First-principles data

At the HSE06@PBE level, Ta2O5 (space group Pbam) shows a calculated bandgap energy of 4.86 eV. Experimentally, Ta2O5 (phase not stated) has a band gap of 4.0 eV (approximate).

At the GGA-PBE level, InTe (space group I4/mcm) (+3% biaxial strain in the (001) plane) shows a calculated bandgap energy of 0.15 eV. Experimentally, unstrained InTe (I4/mcm) has a band gap of 0.22 eV (polycrystal, optical absorption).

According to GGA-PBEsol, B2 KI has a calculated bandgap energy of 3.29 eV. Experimentally, KI (rock salt, Fm-3m) has a band gap of 6.34 eV (mostly low-temperature values).

At the SCAN level, HfPbSi2O8 (space group Imm2) (at 5 GPa) shows a calculated bandgap energy of 1.96 eV.

According to GGA-PBE, MgCoNi2C (space group P4/mmm) (+3% shear strain between [100] and [001]) has a calculated bandgap energy of 0.00 eV.

At the GGA-PBEsol level, ScInO3 (space group R3c) shows a calculated bandgap energy of 2.82 eV.

At the HSE level, La2CoSnO6 (space group Fm-3m) (at 10 GPa) shows a calculated bandgap energy of 0.00 eV.

At the revPBE level, CrIr3 (space group Pm-3m) shows a calculated bandgap energy of 0.00 eV.

According to GGA-PBEsol, Pb2ZrNbO6 (space group P4/mmm) (+2% uniaxial strain along [001]) has a calculated bandgap energy of 0.00 eV.

According to HSEsol, LiBiTiSnO6 (space group R3) (+1.5% uniaxial strain along [11-20]) has a calculated bandgap energy of 3.50 eV.

At the GW (G0W0 from PBE) level, tetragonal PbTiO3 shows a calculated bandgap energy of 3.55 eV.

According to GGA-PBEsol, YbPbTe2 (space group R-3m) (remark: 4f levels left out) has a calculated bandgap energy of 1.30 eV.

According to GGA-PBE, AgCd2CCl (space group P4/mmm) has a calculated bandgap energy of 0.68 eV.

At the HSE level, zinc-blende AlP (space group F-43m) (+1% biaxial strain in the (110) plane) shows a calculated bandgap energy of 2.29 eV. As measured, unstrained AlP (F-43m) has a band gap of 2.5 eV (0 K).

According to rVV10, YPbNI2 (space group P-6m2) has a calculated bandgap energy of 0.00 eV.

At the GGA-PBEsol level, ordered K0.25Na0.75In0.5Al0.5 (space group P-4m2) (+0.5% uniaxial strain along [110]) shows a calculated bandgap energy of 0.00 eV.

According to LDA, MgCd2ZnTe4 (space group Cm) (+0.5% uniaxial strain along [001]) has a calculated bandgap energy of 0.85 eV.

According to GGA-PBEsol, ordered Ta0.5Nb0.5O2 (space group P2_1/c) (+1.2% biaxial strain in the (100) plane) has a calculated bandgap energy of 0.00 eV.

According to r²SCAN, TiTaNb2Ru4 (space group Amm2) (at 2 GPa) has a calculated bandgap energy of 0.00 eV.

According to rSCAN, PbGe (space group F-43m) has a calculated bandgap energy of 0.00 eV.

According to GGA-PBE, hexagonal K3Sb has a calculated bandgap energy of 0.46 eV. As measured, it has a band gap of 1.1 eV (hexagonal, n-type photocathode).

At the mBJ level, CdSnGe2O7 (space group C2) shows a calculated bandgap energy of 3.91 eV.

According to r²SCAN, NiCO3 (space group R-3c) (-1% uniaxial strain along [11-20]) has a calculated bandgap energy of 2.96 eV.

At the LDA level, YAlN2 (space group P4/mmm) shows a calculated bandgap energy of 0.51 eV.